DFT results

* orthorhombic BiBaO$_{2}$Cl (#63), (100) surface, 8.7 Å film: HSE06 calculated bandgap energy 2.49 eV [lab value: bulk BiBaO2Cl (Cmcm): band gap 3.71 eV (powder, UV-vis diffuse reflectance)]
* Ag3PS4 (Pmn21), (100) surface, 11.3 Å film: PBEsol IP 5.61 eV
* wurtzite CdTe (P63mc), (10-10) surface, 11.9 Å film: LDA (remark: doubtful: it includes the strain energy of another functional's geometry) surface energy 0.32 J/m²
* chlorargyrite (silver chloride), (001) surface, 14.0 Å film: PBE average nearest-neighbor distance 2.784 Å, slab thickness between the outermost nuclei 11.39 Å, closest atom–atom distance 2.756 Å
* monoclinic In$_{5}$AlP$_{3}$As$_{3}$ (#6): PBE0 (remark: doubtful: it includes the strain energy of another functional's geometry) enthalpy of mixing ΔH$_{mix}$ from the Pm end members In$_{2}$PAs and Al$_{2}$PAs 7.669 meV atom⁻¹
* zirconium carbosulfide MAX phase, (11$\bar{2}$0) surface, 5.1 Å film: PBEsol near-Fermi-level density of states (DOS, window half-width ≈ 0.2 eV) 0.470 states/eV per atom
* D019 Co$_{3}$Mo, (0001) surface, 4.1 Å film: r2SCAN (remark: doubtful: it includes the strain energy of another functional's geometry) surface energy 2.58 J/m²
* hexagonal potassium antimonide, (0001) surface, 5.3 Å film: PBEsol EA 1.76 eV [lab value: K3Sb (hexagonal, P63/mmc): electron affinity 1.6 eV (n-type)]
* cubic TiZrSrBaO$_{6}$ (#216): MACE-MPA-0+D3(BJ) (machine-learned potential) formation enthalpy -3.40 eV atom⁻¹
* monoclinic Sn$_{2}$Ge$_{2}$Se$_{3}$Te (#6): optB88-vdW orientationally averaged effective hole mass (harmonic average) 0.225 m0
* TiW2 (Cmmm), (010) surface, 13.5 Å film: rev-vdW-DF2 near-Fermi-level density of states (DOS, window half-width ≈ 0.2 eV) 1.056 states/eV per atom
* Ni2CuAl (Pmm2), (110) surface, 8.3 Å film: PBE vacuum work function 4.75 eV
* triclinic Si$_{6}$Ge$_{3}$CSn$_{2}$ (#1), neutral C on the Ge site (next to 1 C), 36-atom cell, from the pure elements: PBEsol formation energy 2.56 eV
* Pt$_{3}$HfS$_{3}$Se$_{5}$, 2D sheet: HSE06 calculated bandgap energy 1.25 eV
* CuRh2N2Cl2 (R3m), neutral Cu-on-Rh antisite (site 2 of 2), 28-atom cell: PBEsol average outward relaxation of the first-neighbor shell around the defect 0.127 Å, largest displacement magnitude among host-lattice atoms 0.128 Å
* KAgBr2 (P-3m1): PW91 orientationally averaged effective hole mass (harmonic average) 1.157 m0